Calculated properties

ScGaAl2O6 (space group R3); r2SCAN; elastic stiffness coefficient c44: 102.5 GPa; Voigt-Reuss-Hill Poisson ratio ν_VRH: 0.286; longitudinal acoustic velocity (polycrystalline average): 9.002 km s⁻¹; transverse wave speed cT in a polycrystalline solid: 4.928 km s⁻¹; Debye temperature from elastic constants: 771.3 K
NbP (niobium phosphide) (space group I41md), (110)-oriented surface, 7.0 Å film; PBE; WF: 3.8 eV
ordered W0.5Mo0.5O3 (space group Pmn21), 2D slab, 2 layers; rev-vdW-DF2; electron effective mass m*: 0.52 m₀
ordered Ge0.1Si0.9 (space group R3m); PBE; cell parameter a: 3.884 Å; c: 47.57 Å
ScGaO3 (space group C2/m); PBEsol (remark: doubtful: it includes the strain energy of another functional's geometry); heat of formation: -2.7 eV atom⁻¹
CdZn2TeSe2 (space group P3m1); PET-OMat-S+D3(BJ) (machine-learned potential); heat of formation: -0.5 eV atom⁻¹
TiMoS3Se (space group P3m1), neutral titanium-site vacancy, 24-atom cell, from the pure elements; PET-OMAD-S (machine-learned potential) (remark: doubtful: it includes the strain energy of another functional's geometry); formation enthalpy: 5.0 eV
SrCaSi (space group Pnma), neutral calcium antisite on the strontium site, 24-atom cell, from the pure elements; MACE-MPA-0+D3(BJ) (machine-learned potential); formation enthalpy: 0.0 eV
ordered Ga0.75Al0.25As0.5P0.5(010) surface (space group Cm), 5.9 Å film; r2SCAN; electron affinity: 4.9 eV
ordered YSc0.5Ga0.5N2(010) surface (space group Cm), 8.1 Å film; HSEsol; IP: 4.0 eV
alpha-germanium monosulfide, 2D slab, 4 layers; r2SCAN; computed energy gap: 1.5 eV; vs observed: GeS (Pnma): band gap 1.6 eV (nanostructure, 60 layers, absorption edge)
MgCd3SSe3 (space group R3m); RPBE; directional harmonic mean hole mass ⟨1/mh*⟩⁻¹: 0.336 m₀
GaAl2PAs2(11-20) surface (space group P3m1), 7.9 Å film; HSE06@PBE; IP: 5.8 eV
ordered Cd0.2Hg0.8Se(100) surface (space group I-4m2), 6.6 Å film; AM05; IP: 5.4 eV
InGa3 (space group Pmmm); PBE; volume per atom: 21 Å³ per atom
Au5CuSn6 (space group P-3m1), neutral gold-site vacancy (site 3 of 3), 36-atom cell; PBEsol (remark: doubtful); mean density of states in a window of roughly ±0.4 eV centred on EF: 0.346 states/eV per atom
Na4ZrSnSe6 (space group P1); PBEsol; mean bond length at the Zr site for 4-fold coordination: 2.619 Å
ordered Zr0.5Ti0.5N(110) surface (space group P4/mmm), 4.4 Å film; PBE; mean density of states in a window of roughly ±0.2 eV centred on EF: 0.555 states/eV per atom
ordered Mg0.125Zn0.875S0.75Se0.25 (space group P3m1), antimony substituting for sulfur (site 6 of 6), 16.7% Sb; PBEsol+SOC; computed HOMO-LUMO gap: 0.000 eV
InGaO3 (space group R3c), neutral hydrogen interstitial defect, 40-atom cell, from the pure elements; r2SCAN; formation enthalpy: 1.7 eV
HfN (hafnium mononitride) (space group P63/mmc), neutral oxygen interstitial defect, 36-atom cell; PBEsol (remark: doubtful: the average over energy may be far from the value at the Fermi level itself, and can even change the other way); mean density of states in a window of roughly ±0.4 eV centred on EF: 0.229 states/eV per atom
r-BN (space group R3m), sheet, 4 layers; rev-vdW-DF2; ⟨dNN⟩: 1.450 Å; thickness t measured between outermost atomic centres: 9.857 Å; mean interlayer distance: 3.285 Å
NaBiCl4 (sodium tetrachlorobismuthate) (space group C2/m); PBEsol (remark: doubtful); electron effective mass m*: 0.84 m₀
CoPtNi (space group Imm2); EAM (force field); Hill-averaged shear modulus GH: 56.78 GPa; aggregate Young's modulus Y (VRH): 155.9 GPa; Voigt-Reuss-Hill Poisson ratio ν_VRH: 0.373; longitudinal acoustic velocity (polycrystalline average): 4.409 km s⁻¹; transverse wave speed cT in a polycrystalline solid: 1.984 km s⁻¹; Debye temperature from elastic constants: 291.0 K
ordered Zr0.5Ti0.5O2(001) surface (space group P21), 10.3 Å film; PBE+U; surface formation energy: 2.2 J/m2
B11 ZrAg(001) surface, 13.1 Å film; rev-vdW-DF2; WF: 4.2 eV
Hf2Zr2WC5 (space group R-3m); PET-OMAD-S (machine-learned potential); bulk elastic modulus: 249 GPa
rutile vanadium dioxide(100) surface, 4.6 Å film; PBEsol (remark: doubtful); surface formation energy: 0.9 J/m2
ordered Al0.75Ga0.25P (space group P-43m); PBEsol; static dielectric constant κ: 11
Au3Mg2 (space group P-3m1), lead substituting for magnesium, 8.33% Pb; PBEsol; cell parameter a: 4.505 Å; c: 5.637 Å; average distance from the impurity site to the 11 nearest atoms: 3.088 Å; volumetric strain based on volume per atom: 1.160 %
IrAl3(111) surface (space group Pm-3m), 8.9 Å film; r2SCAN (remark: doubtful: the k-mesh, or the interpolation on it, may be too coarse); mean density of states in a window of roughly ±0.2 eV centred on EF: 0.283 states/eV per atom
CuAl7 (space group C2/m), neutral aluminum-site vacancy (site 4 of 4), 32-atom cell; PBEsol; mean density of states in a window of roughly ±0.4 eV centred on EF: 0.381 states/eV per atom